Computed values

## CdTiN₂ (space group Pna2₁)
SG4 results
conduction-band effective mass: 1.53 m0

## CrFe₅Al₄ (space group P4/mmm)
DFT-PBEsol results
atomic volume: 11 Å³ per atom

## Zr₂TiS₃Se₃ (space group R3), +1% uniaxial strain along [11-20], other dimensions held
r²SCAN+D3(BJ) results
energy relative to the unstrained structure: 0.830 meV per atom
uniaxial stress (+ tensile, − compressive): 1.306 GPa

## C₁₃H₁₀N₄S₅ (space group C2), at 1 GPa
HSE06+D3(BJ) results
theoretical bandgap: 1.0 eV

## CaPt₄In₂Sn (space group R3̄m)
DFT-PBEsol results
D(E) averaged from about 0.2 eV below to about 0.2 eV above EF: 0.376 states/eV per atom
VRH shear modulus G: 12.05 GPa
aggregate Young's modulus Y (VRH): 35.03 GPa
elastic stiffness coefficient c11: 178.5 GPa
elastic stiffness coefficient c12: 117.2 GPa
elastic stiffness coefficient c13: 100.7 GPa

## La₃Pb₄ (space group Immm)
DFT-PBEsol results
D(E) averaged from about 0.2 eV below to about 0.2 eV above EF: 0.715 states/eV per atom

## TiCo₄Pt (space group F4̄3m)
r²SCAN+rVV10 results
remark: doubtful
elastic stiffness coefficient c44: 87.38 GPa
largest local magnetic moment (spin contribution): 1.876 Bohr magnetons
orbital magnetic moment μL of the most magnetic species: 0.044 Bohr magnetons
isotropic Poisson ratio (VRH): 0.328
polycrystalline longitudinal elastic wave velocity vl: 5.493 km s⁻¹
vt (polycrystal): 2.778 km s⁻¹

## Pd₂PtNi₃ (space group R3̄m)
DFT (LDA) results
magnetic moment: 0.5 μB per atom

## La₆BiSbS₆ (space group Cm)
MACE-MPA-0 (machine-learned potential) results
formation enthalpy: -1.8 eV per atom

## C₃₄H₅₄Te₂ (space group P1̄)
rVV10 results
remark: doubtful: the cell isn't fully relaxed
formation enthalpy: -0.2 eV per atom

## V2Rh2GaAl (space group P-6m2)
DFT-PBEsol results
formation enthalpy: -0.5 eV per atom

## Nb₃Ru₆Ti₂Al (space group Immm)
DFT (r2SCAN) results
remark: doubtful: the average over energy may be far from the value at the Fermi level itself, and can even change the other way
D(E) averaged from about 0.4 eV below to about 0.4 eV above EF: 0.790 states/eV per atom

## Ba₂Au₃Pb₄As (space group P4̄m2)
DFT (r2SCAN) results
remark: doubtful
D(E) averaged from about 0.2 eV below to about 0.2 eV above EF: 0.485 states/eV per atom

## CuInSeS (space group P1), P1 order with 58% unlike pairs
DFT (r2SCAN) results
theoretical bandgap: 0.0 eV
lab value: CuInSeS (I-42d): band gap 1.25 eV (powder, diffuse reflectance)

## Sc₅RhPt₄ (space group P4/mmm)
PET-OMAD-S (machine-learned potential) results
formation enthalpy: -1.2 eV per atom

## MgBi₂O₄ (space group C2/m), at 3 GPa
DFT (r2SCAN) results
conduction-band effective mass: 0.70 m0